Calculated properties

## LiHg2AlSe4 [I-42m, #121]
DFT (PBEsol) results
cell volume per atom: 25.8 Å3/atom

## Ba2CoAl [R3m, #160]
DFT (PBEsol) results
cell volume per atom: 33.6 Å3/atom

## MnPtCu2 [P4/mmm, #123]
vdW-DF results
cell volume per atom: 14.2 Å3/atom

## KSb [P21/c]
DFT (PBEsol) results
cell volume per atom: 37.5 Å3/atom
experiment: volume = 37.95 Å³/atom (diffraction)

## WPtS3Te [P3m1, #156]
BEEF-vdW results
cell volume per atom: 22.6 Å3/atom

## Pd10Au2SeS [I4/mmm, #139], -1% uniaxial strain along [001]
r2SCAN meta-GGA results
cell volume per atom: 15.9 Å3/atom

## In3GaAs4 [I4/mmm, #139], at 0.5 GPa
DFT (PBEsol) results
cell volume per atom: 21.6 Å3/atom

## wurtzite AlN [P63mc, #186]
PBEsol+D3(BJ) results
cell volume per atom: 10.4 Å3/atom
experiment: volume = 10.43 Å³/atom (diffraction)

## Ni2ZnSn4 [R-3m, #166]
r2SCAN meta-GGA results
cell volume per atom: 19.4 Å3/atom

## half-Heusler ScNiSb
r2SCAN meta-GGA results
cell volume per atom: 18.8 Å3/atom

## ZrTi7S8 [P-6m2, #187]
PET-MAD-S 1.6 (machine-learned potential) results
cell volume per atom: 15.3 Å3/atom

## Pt5Ni2Si2Ge2 [P3m1, #156]
r2SCAN meta-GGA results
cell volume per atom: 15.3 Å3/atom

## 1T-NbTe2 [P-3m1]
PBEsol+D3(BJ)-ATM results
cell volume per atom: 23.8 Å3/atom
experiment: NbTe2 (C2/m): volume = 26.20 Å³/atom (diffraction)

## Pt4MgGa5 [Cm], +2% uniaxial strain along [001]
DFT (PBEsol) results
cell volume per atom: 16.5 Å3/atom

## AgIn3 [Pmmn, #59]
r2SCAN meta-GGA results
cell volume per atom: 23.7 Å3/atom

## MgNiSn2O6 [R3, #146], no spin
PBEsol+U results
cell volume per atom: 11.1 Å3/atom

## Pb4SSeTe2 [Pmmm, #47]
HSE06 hybrid DFT results
cell volume per atom: 31.5 Å3/atom

## YZrN2 [P4/mmm, #123]
DFT (PBEsol) results
cell volume per atom: 12.9 Å3/atom

## CrNi5C2N2 [Cm, #8], at 6 GPa
r2SCAN meta-GGA results
cell volume per atom: 8.5 Å3/atom

## ScPb2TaO6 [P4/mbm, #127], -1% uniaxial strain along [100]
r2SCAN meta-GGA results
cell volume per atom: 13.4 Å3/atom

## C2H8ClN5O [P-1, #2], at 2 GPa
r2SCAN+rVV10 results
cell volume per atom: 8.4 Å3/atom
experiment: C2H8ClN5O (P-1) at ambient pressure: volume = 9.67 Å³/atom (120 K, diffraction)

## WRu2Al6 [Fmmm, #69]
MS0 results
cell volume per atom: 14.3 Å3/atom

## Mg3S2Te [Immm, #71]
r2SCAN-L results
cell volume per atom: 20.2 Å3/atom

## Y2Sc2InN5 [C2/m, #12]
AM05 results
cell volume per atom: 12.8 Å3/atom

## Ta2BSe2 [R-3m, #166]
rev-vdW-DF2 results
cell volume per atom: 17.7 Å3/atom

## NiAs-type TiSb [P63/mmc, #194]
HSE06 hybrid DFT results
cell volume per atom: 21.6 Å3/atom
experiment: volume = 22.91 Å³/atom (diffraction)

## Ba2TlSbO6 [Fm-3m, #225]
DFT (PBEsol) results
cell volume per atom: 14.8 Å3/atom

## Ca4ZnTe4S [Immm]
PET-MAD-S 1.6 (machine-learned potential) results
cell volume per atom: 29.2 Å3/atom

## CsRbNaAs [P63mc, #186], at 4 GPa
r2SCAN meta-GGA results
cell volume per atom: 31.7 Å3/atom

## MgSc3S [Cmcm, #63]
DFT (PBEsol) results
cell volume per atom: 21.5 Å3/atom

## Ag2PbSnO4 [P-6m2], at 6 GPa
DFT (PBEsol) results
cell volume per atom: 15.6 Å3/atom

## Ca2MnS3 [C2/m, #12]
PET-OMat-S (machine-learned potential) results
cell volume per atom: 21.2 Å3/atom